DFT results

We ran PBE on Zr3VN4 in Cmmm, #65 and found that its density ρ is 6.890 g/cc, its ⟨d_NN⟩ is 2.237 Å, its unit cell dimension a is 6.327 Å, its unit cell dimension b is 9.004 Å, its c lattice constant is 3.221 Å and its ⟨d⟩ from the V site to its 6 NNs is 2.223 Å.
We ran LDA on In2Sc2YN5 in Cm, #8 (remark: doubtful: it includes the strain energy of another functional's geometry) and found that its formation energy from the elements is -1.5 eV/atom.
When Ge2N2O in Cmc21, #36 (under biaxial strain of +1.6% in the (001) plane, other dimensions fixed) is calculated with PBEsol (remark: doubtful), the ⟨d_NN⟩ is 1.795 Å and the shortest center-to-vertex distance in the Ge coordination polyhedron is 1.772 Å.
When Ni2ThP2 in P4/nmm, #129 (+0.75% isotropic strain within the (100) plane) is calculated with SevenNet-l3i5 (machine-learned potential), the cell volume per atom is 15 A^3/atom.
When dicobalt phosphide in Fm-3m, #225 is calculated with PBE, the D(E) averaged from about 0.2 eV below to about 0.2 eV above E_F is 0.557 states/eV per atom, the average Fermi velocity is 4.652 10⁵ m/s, the VRH shear modulus G is 112.0 GPa, the Young's modulus (Voigt–Reuss–Hill average) is 288.0 GPa, the elastic modulus C11 is 427.5 GPa and the elastic modulus C12 is 122.5 GPa.
When C14 Laves phase Fe2Ti is calculated with LDA, the D(E) averaged from about 0.4 eV below to about 0.4 eV above E_F is 1.302 states/eV per atom, the spin polarization around the Fermi energy is -6.94 % and the maximum local spin moment is 0.632 μB. In experiments on it, the ordered moment is 1.4 μB (for Fe, the largest, on the 6h site, at 4 K).
When wurtzite aluminum nitride in P63mc, #186 is calculated with GW (G0W0@PBE), the theoretical band-gap energy is 5.8 eV. Experiment gives it a band gap of 6.2 eV (wurtzite, 300 K, direct).
When Cd3MgS2Se2 in Amm2, #38 (+2.4% isotropic strain within the (010) plane) is calculated with PBEsol, the cell volume per atom is 26 A^3/atom.
We ran r²SCAN+D3(BJ) on Hf2ZrS3Se3 in P3m1 and found that its cell volume per atom is 24 A^3/atom.
We ran PBE on TaCu3Se2S2 in Cmm2, #35 and found that its cell volume per atom is 22 A^3/atom.
When a 2D slab of AsNbSe4 is calculated with r2SCAN (remark: doubtful), the E_vac − E_F is 5.3 eV.
When NiPdSi2 in P21/m, #11 (+1.5% isotropic strain within the (001) plane) is calculated with WC, the D(E) averaged from about 0.4 eV below to about 0.4 eV above E_F is 0.294 states/eV per atom.
We ran PBEsol on rh-indium oxide and found that its unit cell dimension a is 5.518 Å, its c lattice constant is 14.55 Å, its density ρ is 7.210 g/cc, its ⟨d_NN⟩ is 2.133 Å, its shortest center-to-vertex distance in the O coordination polyhedron is 2.133 Å and its distance from O to its farthest first-shell neighbor is 2.260 Å. Experimentally, it has a = 5.478, c = 14.51 Å (rhombohedral) and a density of 7.311 g/cm³ (hexagonal).
When ordered AlP0.75As0.25 in Amm2, #38 is calculated with PBE, the density ρ is 2.662 g/cc, the ⟨d_NN⟩ is 2.396 Å, the unit cell dimension a is 3.934 Å, the unit cell dimension b is 7.866 Å, the c lattice constant is 11.12 Å and the ⟨d⟩ from the Al site to its 4 NNs is 2.408 Å.
When L10 GaTi (under biaxial strain of +2.4% in the (001) plane, other dimensions fixed) is calculated with r2SCAN, the D(E) averaged from about 0.2 eV below to about 0.2 eV above E_F is 0.672 states/eV per atom, the average Fermi velocity is 4.520 10⁵ m/s, the elastic strain energy is 13.52 meV atom⁻¹ and the mean in-plane normal stress in the tension-positive convention is 6.069 GPa.
We ran PBEsol on NbNO5 in P4/nmm, #129 (remark: without LO-TO splitting) and found that its maximum zone-center phonon frequency (no LO-TO splitting) is 1032 1/cm.
When Ta2Sr3EuO9 in P-3m1, #164 is calculated with PBE+U, the magnetization M is 0.5 μB per atom.
When MnSbSe2I in C2/m, #12 (ferromagnetic (001) planes stacked antiferromagnetically) is calculated with PBEsol, the magnetization M is 0.0 μB per atom.
When PbCdSeTe in Amm2 (at 4 GPa) is calculated with PBEsol, the cell volume per atom is 26 A^3/atom.
When ordered Ge0.5Sn0.5O2 in Cmmm, #65 is calculated with HSE06, the theoretical band-gap energy is 2.8 eV.
When CdZrO3 in R3c is calculated with PBEsol, the bulk modulus is 177 GPa.
When TaWS2Se2 in P3m1 is calculated with PBE, the D(E) averaged from about 0.2 eV below to about 0.2 eV above E_F is 0.429 states/eV per atom.
We ran LDA on B3 zinc oxide (-1.5% isotropic strain within the (110) plane) and found that its theoretical band-gap energy is 0.9 eV. In the lab, unstrained ZnO (zinc blende, F-43m) shows a band gap of 3.27 eV.
We ran PBE on VFeBa2O6 in Pmm2, #25 (-3% isotropic strain within the (100) plane) and found that its D(E) averaged from about 0.2 eV below to about 0.2 eV above E_F is 0.254 states/eV per atom, its spin polarization around the Fermi energy is -29.17 % and its maximum local spin moment is 3.136 μB.
When VHfS4 in P-3m1, #164 (-3.6% isotropic strain within the (0001) plane) is calculated with rev-vdW-DF2 (remark: doubtful), the D(E) averaged from about 0.2 eV below to about 0.2 eV above E_F is 0.326 states/eV per atom, the maximum local spin moment is 0.825 μB and the elastic strain energy is 27.66 meV atom⁻¹.
We ran PBEsol on potassium niobate in P4mm, #99 (uniaxial [100] strain of +0.8%) and found that its c lattice constant is 4.046 Å, its density ρ is 4.653 g/cc, its ⟨d_NN⟩ is 2.101 Å, its shortest center-to-vertex distance in the K coordination polyhedron is 2.777 Å, its distance from K to its farthest first-shell neighbor is 2.912 Å and its mean lateral strain ε_lat is -0.226 %. When unstrained KNbO3 (orthorhombic, Amm2) is measured, the density is 4.617 g/cm³. When unstrained KNbO3 (tetragonal, P4mm) is measured, a = 3.997, c = 4.063 Å.
When lanthanum tantalate in P-4m2, #115 is calculated with r2SCAN, the formation energy from the elements is -3.2 eV/atom.
We ran r²SCAN+rVV10 on PbSn2Si in R3m, #160 and found that its cell volume per atom is 33 A^3/atom.
When tetragonal BaTiO3 in P4mm (+2.4% biaxial strain in the (110) plane) is calculated with rigid-ion Morse (force field) (remark: doubtful), the cell volume per atom is 13 A^3/atom. In the lab, unstrained BaTiO3 (P4mm) shows a volume of 12.86 Å³/atom (diffraction).
We ran MACE-MPA-0 (machine-learned potential) on Ag5Pt in P-3m1, #164 and found that its cell volume per atom is 17 A^3/atom.
We ran MACE-MPA-0 (machine-learned potential) on FeV3Zr2 in R-3m, #166 and found that its formation energy from the elements is -0.1 eV/atom.
When Fe2PtNi in Pmmm (+3% biaxial strain in the (001) plane, other dimensions held) is calculated with LDA, the D(E) averaged from about 0.2 eV below to about 0.2 eV above E_F is 0.728 states/eV per atom, the average Fermi velocity is 3.668 10⁵ m/s, the spin polarization around the Fermi energy is -44.82 % and the maximum local spin moment is 2.690 μB.